Computed values

Q: What does HSE06 hybrid DFT give for a (11-20) film of MgCd2HgTe4 (about 9 Å thick, with Se for the outermost Te)?
A: The calculated energy band gap is 1.9 eV.

Task: estimate the HSE06 hybrid DFT result for orthorhombic F2HNa (Pnnm).
Answer: calculated energy band gap 9.3 eV

Q: What does r²SCAN-L give for HfTiTe2 (P-62m)?
A: The calculated energy band gap is 0.0 eV.

Q: What does HSEsol give for the (110) surface of MgSc2Fe (P4/mmm) (4.4 Å film)?
A: The calculated energy band gap is 0.0 eV.

Task: estimate the GGA-PBEsol result for AgIn6Bi (P4/mmm).
Answer: calculated energy band gap 0.0 eV

Q: What does r2SCAN meta-GGA give for tetragonal Ag2PdY3 (P4/mmm)?
A: The calculated energy band gap is 0.0 eV.

Task: estimate the HISS result for the (110) facet of tetragonal FePtSb2Ti2 (I-42d) (8.5 Å thick).
Answer: calculated energy band gap 0.9 eV

Q: What does HISS give for a (001) surface slab of BrSbSr2 (~10 Å thick ({100} of the parent cubic lattice))?
A: The calculated energy band gap is 1.8 eV.

Q: What does HSE12 give for NbNiCuAl (F-43m)?
A: The calculated energy band gap is 0.0 eV.

Task: estimate the r²SCAN+SOC result for the (110) facet of orthorhombic Al4CaPt (Cmcm) (8.1 Å thick).
Answer: calculated energy band gap 0.0 eV

Q: What does GGA-PBEsol give for the (100) facet of tetragonal La4Pt4Sr (I4/m) (9.5 Å thick)?
A: The calculated energy band gap is 0.0 eV.

Q: What does PBEsol+DMFT give for the (100) facet of orthorhombic CoMn (Pmma) (11.6 Å thick)?
A: The calculated energy band gap is 0.0 eV.

Q: What does HSE06 hybrid DFT give for the (11-20) surface of KIrS2 (R-3m) (9.3 Å film)?
A: The calculated energy band gap is 1.2 eV.

Task: estimate the PBEsol+DMFT result for monoclinic Ag2Co2Cu (C2/m).
Answer: calculated energy band gap 0.0 eV

Task: estimate the HSE06 hybrid DFT result for the (11-20) facet of rhombohedral CdGa4SSb4 (R3m) (6.4 Å thick).
Answer: calculated energy band gap 0.9 eV

Q: What does HSE06 hybrid DFT give for the (010) facet of monoclinic Cd2HgSeTe2 (Cm) (9.0 Å thick)?
A: The calculated energy band gap is 1.8 eV.

Task: estimate the HSE06 hybrid DFT result for Na3LiCa4Tl4Sn4 (P-43m).
Answer: calculated energy band gap 0.3 eV

Task: estimate the rVV10+SOC result for orthorhombic FeRuSi (Cmcm).
Answer: calculated energy band gap 0.0 eV

Task: estimate the HISS result for orthorhombic AsNbNi (Pnma).
Answer: calculated energy band gap 0.0 eV

Task: estimate the rev-vdW-DF2 result for the (100) facet of orthorhombic RhW (Pmma) (13.2 Å thick).
Answer: calculated energy band gap 0.0 eV
Measurements on bulk RhW (phase not stated) find a band gap of 0 eV (a metal, no gap).

Q: What does HISS give for the (11-20) facet of rhombohedral AlPSZn (R3m) (5.7 Å thick)?
A: The calculated energy band gap is 2.2 eV.

Q: What does HSE06 hybrid DFT give for the (001) facet of monoclinic F4NaV (P2_1/c) (3.7 Å thick)?
A: The calculated energy band gap is 4.0 eV.

Q: What does GGA-PBEsol give for the (10-10) facet of hexagonal HfN (P6_3/mmc) (8.1 Å thick)?
A: The calculated energy band gap is 0.0 eV.
Experimentally, bulk HfN (Fm-3m) has a band gap of 0 eV (a metal, no gap).

Q: What does GGA-PBEsol give for the (001) facet of orthorhombic Ni4O5Zn (Immm) (7.3 Å thick) (remark: not the ground state)?
A: The calculated energy band gap is 0.0 eV.